First-principles data

| Formula | Symmetry | System | Theory | Remark | Result | experiment |
|---|---|---|---|---|---|---|
| beta-silicon nitride | - | uniaxial [0001] strain of +0.5% | GGA-PBE | - | a 7.654 angstrom; c-axis lattice parameter 2.940 angstrom; mass per unit volume 3.124 g/cc; ⟨dNN⟩ 1.744 angstrom; shortest Si–X distance (X in the first shell) 1.742 angstrom; longest Si bond length in the first coordination shell 1.752 angstrom | unstrained Si3N4 (P63/m): a = 7.601, c = 2.906 Å (200 K, diffraction); unstrained Si3N4 (β, P63/m): density 3170 kg/m³ |
| H2CdGeO4 | #6 | +0.5% isotropic strain within the (001) plane | GGA-PBEsol | - | a 4.600 angstrom; unit-cell parameter b 3.048 angstrom; c-axis lattice parameter 5.129 angstrom; mass per unit volume 5.804 g/cc; ⟨dNN⟩ 1.401 angstrom; longest Cd bond length in the first coordination shell 2.816 angstrom | - |
| ordered GaSe0.5S0.5 | #160 | pressure: 4.5 GPa | PBE+D3(BJ) | - | a 3.614 angstrom; c-axis lattice parameter 22.14 angstrom; mass per unit volume 4.982 g/cc; ⟨dNN⟩ 2.381 angstrom; shortest Ga–X distance (X in the first shell) 2.346 angstrom; longest Ga bond length in the first coordination shell 2.425 angstrom | - |
| ScFeO3 | #99 | - | GGA-PBEsol | not the ground state | a 3.519 angstrom; c-axis lattice parameter 4.833 angstrom; mass per unit volume 4.129 g/cc; ⟨dNN⟩ 1.924 angstrom | - |
| SnSSe | #156 | - | PBE+D3(BJ) | - | a 3.746 angstrom; c-axis lattice parameter 11.83 angstrom; mass per unit volume 5.305 g/cc; ⟨dNN⟩ 2.653 angstrom | - |
| Sn4Ge3Si5 | #8 | pressure: 8 GPa | GGA-PBEsol | - | a 9.729 angstrom; unit-cell parameter b 4.041 angstrom; c-axis lattice parameter 15.38 angstrom; mass per unit volume 4.823 g/cc; ⟨dNN⟩ 2.388 angstrom; shortest Si–X distance (X in the first shell) 2.327 angstrom | - |
| RhSn | P63/mmc | - | GGA-PBE | - | a 3.954 angstrom; c-axis lattice parameter 5.776 angstrom; mass per unit volume 9.409 g/cc; ⟨dNN⟩ 2.701 angstrom | - |
| alpha-lead(II) fluoride | - | -0.5% isotropic strain within the (010) plane | GGA-PBEsol | - | a 6.376 angstrom; unit-cell parameter b 3.881 angstrom; c-axis lattice parameter 7.625 angstrom; mass per unit volume 8.633 g/cc; ⟨dNN⟩ 2.425 angstrom; shortest Pb–X distance (X in the first shell) 2.412 angstrom | PbF2 (Pnma): a = 6.427, b = 3.891, c = 7.636 Å (diffraction, on the paper's own axes); unstrained PbF2 (α, orthorhombic, Pnma): density 8.24 g/cm³ |
| MgZn2O3 | Cmc21 | +2% biaxial strain in the (010) plane | GGA-PBE | - | a 3.365 angstrom; unit-cell parameter b 16.70 angstrom; c-axis lattice parameter 5.363 angstrom; mass per unit volume 4.474 g/cc; ⟨dNN⟩ 2.005 angstrom; shortest O–X distance (X in the first shell) 1.997 angstrom | - |
| pyrochlore Gd2Pt2O7 | - | - | PBE+U | - | a 10.37 angstrom | a = 10.263 Å (300 K, powder XRD) |
| AlBNP | #187 | pressure: 1 GPa | PBE+D3(BJ) | - | a 3.155 angstrom; c-axis lattice parameter 6.684 angstrom; mass per unit volume 2.386 g/cc; ⟨dNN⟩ 1.821 angstrom | - |
| L10 NiFe | #123 | - | GGA-PBEsol | - | a 2.466 angstrom; c-axis lattice parameter 3.534 angstrom; mass per unit volume 8.847 g/cc; ⟨dNN⟩ 2.466 angstrom; shortest Ni–X distance (X in the first shell) 2.466 angstrom; longest Ni bond length in the first coordination shell 2.483 angstrom | a = 2.533, c = 3.582 Å (tetrataenite, tetraauricupride type, primitive tetragonal cell, Z=1); NiFe (tetrataenite, P4/mmm): density 8.275 g/cm³ (calculated from cell) |
| ordered Sn0.5Ge0.5O2 | #14 | +0.75% isotropic strain within the (100) plane | GGA-PBE | - | a 5.527 angstrom; unit-cell parameter b 4.728 angstrom; c-axis lattice parameter 5.598 angstrom; mass per unit volume 6.289 g/cc; ⟨dNN⟩ 1.938 angstrom; shortest Ge–X distance (X in the first shell) 1.884 angstrom | - |
| alpha-magnesium bismuthide | - | - | r²SCAN | - | a 4.665 angstrom; c-axis lattice parameter 7.406 angstrom; mass per unit volume 5.841 g/cc; ⟨dNN⟩ 2.957 angstrom | a = 4.675, c = 7.416 Å (α (low-temperature), La2O3 type), density 5.945 g/cm³ (298 K) |
| GeSi2O6 | #5 | -3% isotropic strain within the (001) plane | GGA-PBEsol | - | a 8.400 angstrom; unit-cell parameter b 4.775 angstrom; c-axis lattice parameter 5.565 angstrom; mass per unit volume 3.344 g/cc; ⟨dNN⟩ 1.638 angstrom; shortest Si–X distance (X in the first shell) 1.621 angstrom | - |
| S | P3221 | - | PBE+D3(BJ) | - | a 4.327 angstrom; c-axis lattice parameter 4.411 angstrom; mass per unit volume 2.233 g/cc; ⟨dNN⟩ 2.077 angstrom; shortest S–X distance (X in the first shell) 2.077 angstrom; longest S bond length in the first coordination shell 2.077 angstrom | S (octahedral (orthorhombic), Fddd): density 2.07 g/cm³ (273 K) |
| silver tellurite | #28 | - | rev-vdW-DF2 | - | a 10.49 angstrom; unit-cell parameter b 5.233 angstrom; c-axis lattice parameter 3.262 angstrom; mass per unit volume 7.261 g/cc; ⟨dNN⟩ 2.111 angstrom | - |
| NbVN2 | #156 | - | GGA-PBE | - | a 3.107 angstrom; c-axis lattice parameter 5.722 angstrom; mass per unit volume 5.965 g/cc; ⟨dNN⟩ 1.909 angstrom | - |
| HfZrN2 | P4/mmm | +3% biaxial strain in the (001) plane | GGA-PBEsol | - | a 3.296 angstrom; c-axis lattice parameter 4.484 angstrom; mass per unit volume 10.15 g/cc; ⟨dNN⟩ 2.242 angstrom; shortest N–X distance (X in the first shell) 2.242 angstrom; longest N bond length in the first coordination shell 2.330 angstrom | - |
| ordered Ge0.4Si0.6 | #160 | - | GGA-PBEsol | - | a 3.905 angstrom; c-axis lattice parameter 47.80 angstrom; mass per unit volume 3.623 g/cc; ⟨dNN⟩ 2.378 angstrom; shortest Ge–X distance (X in the first shell) 2.392 angstrom; longest Ge bond length in the first coordination shell 2.450 angstrom | - |
| RuTe2 | Pa-3 | - | GGA-PBE | - | a 6.461 angstrom; mass per unit volume 8.773 g/cc; ⟨dNN⟩ 2.674 angstrom | a = 6.37 Å (C2 (pyrite type), diffraction), density 9.066 g/cm³ (pyrite) |
| MnTaN2 | #187 | - | GGA-PBE | not the ground state | a 2.912 angstrom; c-axis lattice parameter 5.442 angstrom; mass per unit volume 10.96 g/cc; ⟨dNN⟩ 2.157 angstrom | - |
| NaAgGa2S4 | #12 | pressure: 1 GPa | GGA-PBEsol | - | a 14.25 angstrom; unit-cell parameter b 3.539 angstrom; c-axis lattice parameter 6.100 angstrom; mass per unit volume 4.706 g/cc; ⟨dNN⟩ 2.518 angstrom; avg. NN distance at the Ga site (6 neighbors) 2.459 angstrom | - |
| NbPSe | #71 | uniaxial [010] strain of +1% | GGA-PBEsol | - | a 3.418 angstrom; unit-cell parameter b 4.854 angstrom; c-axis lattice parameter 12.37 angstrom; mass per unit volume 6.567 g/cc; ⟨dNN⟩ 2.522 angstrom; shortest P–X distance (X in the first shell) 2.294 angstrom | NbPSe (Immm): a = 3.462, b = 4.821, c = 12.33 Å (diffraction, on the paper's own axes) |
| Co2Al5 | #12 | +1.6% isotropic strain within the (100) plane | LDA | - | a 11.51 angstrom; unit-cell parameter b 2.713 angstrom; c-axis lattice parameter 6.325 angstrom; mass per unit volume 4.467 g/cc; ⟨dNN⟩ 2.469 angstrom; shortest Co–X distance (X in the first shell) 2.459 angstrom | unstrained Co2Al5 (P63/mmc): density 4.329 g/cm³ (X-ray) |
| Ni3Sn4 | #12 | - | GGA-PBEsol | - | a 12.12 angstrom; unit-cell parameter b 4.034 angstrom; c-axis lattice parameter 5.188 angstrom; mass per unit volume 8.839 g/cc; ⟨dNN⟩ 2.571 angstrom; conventional unit cell angle β 105.4 degrees | a = 12.214, b = 4.06, c = 5.219 Å (diffraction, on the paper's own axes), density 8.65 g/cm³ (298 K) |
| SnBi4Te7 | #164 | -0.75% isotropic strain within the (0001) plane | rev-vdW-DF2 | - | a 4.405 angstrom; c-axis lattice parameter 24.33 angstrom; mass per unit volume 7.504 g/cc; ⟨dNN⟩ 3.118 angstrom; shortest Bi–X distance (X in the first shell) 3.080 angstrom; longest Bi bond length in the first coordination shell 3.276 angstrom | unstrained SnBi4Te7 (P-3m1): a = 4.399, c = 23.988 Å (300 K, powder XRD) |
| CsRbPtCl6 | #216 | - | GGA-PBEsol | - | a 10.05 angstrom; mass per unit volume 4.098 g/cc; ⟨dNN⟩ 2.596 angstrom; shortest Cs–X distance (X in the first shell) 3.558 angstrom; longest Cs bond length in the first coordination shell 3.558 angstrom | - |
| ordered Ge0.5Si0.5O2 | #31 | - | GGA-PBEsol | - | a 2.785 angstrom; unit-cell parameter b 8.649 angstrom; c-axis lattice parameter 4.301 angstrom; mass per unit volume 5.281 g/cc; ⟨dNN⟩ 1.814 angstrom | - |
| Lu3In2N5 | #12 | - | LDA | - | a 10.75 angstrom; unit-cell parameter b 3.311 angstrom; c-axis lattice parameter 8.050 angstrom; mass per unit volume 10.94 g/cc; ⟨dNN⟩ 2.304 angstrom; conventional unit cell angle β 119.1 degrees | - |
| CsCl-type TaMo | - | +0.5% isotropic strain within the (111) plane | GGA-PBE | - | a 3.234 angstrom; mass per unit volume 13.59 g/cc; ⟨dNN⟩ 2.781 angstrom; shortest Ta–X distance (X in the first shell) 2.781 angstrom; longest Ta bond length in the first coordination shell 2.808 angstrom; strain perpendicular to the (111) plane -0.579 % | - |
| Ti3NiSi4 | Pm | +2% biaxial strain in the (001) plane | GGA-PBEsol | - | a 5.039 angstrom; unit-cell parameter b 3.945 angstrom; c-axis lattice parameter 5.744 angstrom; mass per unit volume 4.728 g/cc; ⟨dNN⟩ 2.449 angstrom; shortest Ti–X distance (X in the first shell) 2.530 angstrom | - |